Calculated properties

## BaKP (space group P6̄2m)
r2SCAN+rVV10 results
heat of formation: -0.8 eV per atom

## L12 Rh₃Ta
DFT-LDA results
theoretical band gap Eg: 0.0 eV

## NaO₆RbTa₂ (space group Amm2)
r2SCAN meta-GGA results
heat of formation: -2.9 eV per atom

## barite-type O₄SSr
r2SCAN+rVV10 results
cell volume per atom: 13 Å3/atom
measured: volume 12.78 Å³/atom (diffraction)

## Al₂Br₂GaSe₃ (space group P3̄m1)
r2SCAN+D4 results
cell volume per atom: 27 Å3/atom

## F₆HgMg₂ (space group P3̄1m)
r2SCAN meta-GGA results
cell volume per atom: 13 Å3/atom

## B₂O₃ (space group P3₂)
r2SCAN meta-GGA results
optical dielectric constant: 2.22

## Ca₂Mo₃N₇ (space group P4̄2₁m), wavelength: 555, thickness: 200
r2SCAN, from the optical spectrum results
Drude plasma energy ħω_p: 1.75 eV

## Li₆O₆U (space group R3̄m)
r2SCAN meta-GGA results
net magnetic moment μ: 0.0 Bohr magnetons per atom

## ClITl₂ (space group Fm3̄m), temperature: 300
PET-OMAD, anharmonic (SCPH), static frequency at 300 K (on a structure that the potential relaxed and DFT didn't) results
lowest static optical phonon frequency at Γ (SCPH, ML potential, 300 K): 37 cm-1

## NNaO (space group C2/m)
vdW-DF-cx results
crystallographic density Dx: 2.45 g/cm3
E_hull (compound itself excluded from the hull): 58 meV per atom
measured: NNaO (phase not stated): density 2.466 g/cm³ (303 K)

## Li₃MoO₄ (space group P1̄)
r2SCAN meta-GGA results
volumetric heat capacity at 298 K in the harmonic approximation (r2SCAN): 3.41 MJ/(m³·K)

## AlTh₂ (space group I4/mcm)
r2SCAN+rVV10 results
heat of formation: -0.2 eV per atom

## F₆Ge₂Zr (space group C2/m)
r2SCAN+D4 results
net magnetic moment μ: 0.0 Bohr magnetons per atom

## Ni₂Sc₂Se₃ (space group Imm2)
r2SCAN meta-GGA results
optical dielectric constant: 12.34
min. optical phonon freq.: 102 cm-1
highest Γ-point phonon frequency including LO–TO splitting: 294 cm-1
refractive index for light polarised along the slowest principal axis: 3.60
mean Born effective charge Z* of nickel: -1.31 e

## BCs₂NaP₂ (space group Immm)
r2SCAN meta-GGA results
net magnetic moment μ: 0.0 Bohr magnetons per atom